Simulation summary

trigonal ordered Mg<sub>0.375</sub>Zn<sub>0.625</sub>O (P3m1), P3m1-type order, 38% pairs of dissimilar atoms / HSE03 / calculated smallest direct gap: 2.795 eV
tetragonal Sr<sub>2</sub>CuO<sub>2</sub>Br<sub>2</sub> (I4/mmm), +1.2% equibiaxial strain in (100) / PBE+D4 / density of states within about 0.2 eV of the Fermi level: 0.135 states/eV per atom / energy relative to the unstrained cell: 1.393 meV/atom / mean in-plane stress, positive in tension: 0.918 GPa
orthorhombic Pd<sub>3</sub>NiSi<sub>8</sub> (Pmmm) / DFT-PBEsol / volume: 15.2 Å³ per atom
tetragonal Sr<sub>2</sub>ZrTiO<sub>6</sub> (I4/m), under biaxial strain of +3% in the (110) plane, other dimensions fixed / DFT-PBE / mean distance to the nearest neighbour: 2.160 Å / shortest distance from Zr to its first shell of neighbours: 2.102 Å / longest distance from Zr to its first shell of neighbours: 2.149 Å
LiNbO2 (P63/mmc), +0.5% biaxial strain in the (0001) plane / DFT-PBE / lattice constant a: 2.934 Å / lattice constant c: 10.50 Å / density: 5.593 g/cm³ / mean distance to the nearest neighbour: 2.140 Å / shortest distance from Li to its first shell of neighbours: 2.136 Å / longest distance from Li to its first shell of neighbours: 2.136 Å; vs experiment: unstrained LiNbO2 (P63/mmc): a = 2.9, c = 10.46 Å (experimental value quoted from earlier work)
tetragonal BaTiO3 (P4mm), +1.5% biaxial strain in the (100) plane, other dimensions held / GW (G0W0@PBE) / calculated band gap: 3.31 eV; vs experiment: BaTiO3 (P4mm): band gap 3.3 eV (n-type)
cubic LuS (F-43m) / DFT-PBE / density of states within about 0.2 eV of the Fermi level: 0.507 states/eV per atom / mean Fermi velocity: 5.885 10⁵ m/s / shear modulus (Hill average): 13.83 GPa / Young's modulus (Hill average): 38.80 GPa / energy relative to the rocksalt structure: 376.4 meV/atom
trigonal TlAu<sub>3</sub>O<sub>2</sub> (P-3m1) / GW (G0W0@LDA) / calculated smallest direct gap: 1.864 eV
27R-SiC, under biaxial strain of +3% in the (0001) plane, other dimensions fixed / DFT (LDA) / calculated smallest direct gap: 3.112 eV; vs experiment: unstrained SiC (cubic, F-43m): smallest direct gap 6.0 eV (300 K)
delafossite CuInO<sub>2</sub> (R-3m) / DFT (r2SCAN) / volume: 13.7 Å³ per atom; vs experiment: volume 13.60 Å³/atom (diffraction)
trigonal ordered In<sub>0.5</sub>Ga<sub>0.5</sub>P (P3m1) / DFT (LDA) (remark: without LO-TO splitting) / highest zone-center phonon: 363 cm⁻¹; vs experiment: In0.5Ga0.5P (alloy, F-43m): highest zone-centre phonon 372 cm⁻¹ (infrared transmission)
bayerite H3AlO3 (P21/c) / HSE06@PBE / calculated band gap: 7.46 eV
hexagonal CoCu (P-6m2) / MEAM (force field) / shear modulus (Hill average): 63.60 GPa / Young's modulus (Hill average): 172.3 GPa / elastic constant C11: 297.5 GPa / elastic constant C12: 152.4 GPa / elastic constant C13: 146.6 GPa / elastic constant C33: 287.7 GPa
fcc Pt / DFT (r2SCAN) / elastic constant C44: 60.62 GPa / Poisson's ratio (Hill average): 0.409 / longitudinal speed of sound in a polycrystal: 4.042 km/s / transverse speed of sound in a polycrystal: 1.589 km/s / elastic Debye temperature: 215.8 K; vs experiment: C44 76 GPa (fcc), Poisson's ratio 0.397 (fcc, 298 K, annealed), longitudinal speed of sound 4080 m/s (fcc, 293 K), transverse speed of sound 1700 m/s (298 K, approximate typical value), Debye temperature 225 K
rhombohedral ordered PdSe<sub>0.75</sub>S<sub>1.25</sub> (R3), +1.6% equibiaxial strain in (0001) / PET-OMAD-S (machine-learned potential) / energy relative to the unstrained cell: 3.173 meV/atom / mean in-plane stress, positive in tension: 1.740 GPa
hexagonal LaAuIn (P-62m) / WC / calculated band gap: 0.00 eV
cubic LiF (Fm-3m), +0.8% uniaxial deformation along [001] / WC / electron effective mass: 0.88 electron masses
TiTaNbCo9 (Amm2), -4.5% uniaxial strain along [001] / DFT-PBE (remark: doubtful: the average over energy may be far from the value at the Fermi level itself, and can even change the other way) / density of states within about 0.4 eV of the Fermi level: 1.171 states/eV per atom
BaSrTi2O6 (Cm) / DFT (r2SCAN) (remark: doubtful) / hole mass (harmonic mean over directions): 1.219 m_e
Zn3HgTe4 (R3m) / DFT-PBE (remark: doubtful: the gap is so narrow that the bands may be inverted) / electron effective mass: 0.03 electron masses
tetragonal TlPbClI<sub>2</sub> (P4/mmm), pressurized to 3 GPa / PET-MAD-S 1.6 (machine-learned potential) / volume: 39.3 Å³ per atom
FePI (Pmn21) / revPBE (remark: without LO-TO splitting) / highest zone-center phonon: 387 cm⁻¹
trigonal VNbCN (P3m1), -3% equibiaxial strain in (0001) / SCAN / calculated band gap: 0.00 eV
rocksalt HfN (Fm-3m), pressurized to 20 GPa / revPBE / density of states within about 0.2 eV of the Fermi level: 0.291 states/eV per atom / mean Fermi velocity: 11.27 10⁵ m/s
rhombohedral InGaMgO<sub>4</sub> (R3m), +3% equibiaxial strain in (0001) / DFT-PBEsol / calculated band gap: 1.82 eV
trigonal Al<sub>3</sub>PAs<sub>2</sub> (P3m1) / DFT-PBE / calculated band gap: 1.42 eV
WC-type NbN (P-6m2) / DFT-PBEsol / volume: 10.6 Å³ per atom; vs experiment: volume 10.44 Å³/atom (diffraction)
monoclinic ordered Ge<sub>0.8125</sub>Si<sub>0.1875</sub> (Cm) / DFT-PBE / formation energy: 0.02 eV per atom
orthorhombic HFeO<sub>2</sub> (Pmn2<sub>1</sub>), under biaxial strain of +2.4% in the (001) plane, other dimensions fixed / SevenNet-l3i5 (machine-learned potential) / energy relative to the unstrained cell: 10.03 meV/atom / mean in-plane stress, positive in tension: 7.460 GPa
orthorhombic ordered W<sub>0.2</sub>Mo<sub>0.8</sub> (Fmmm) / MACE-MPA-0 (machine-learned potential) / volume: 15.7 Å³ per atom
tetragonal NaBa<sub>4</sub>Bi<sub>3</sub>O (I4/mcm) / MACE-MPA-0 (machine-learned potential) / formation energy: -1.25 eV per atom
tetragonal BaSrZr<sub>2</sub>O<sub>6</sub> (P4/mmm) / RPBE / calculated band gap: 3.34 eV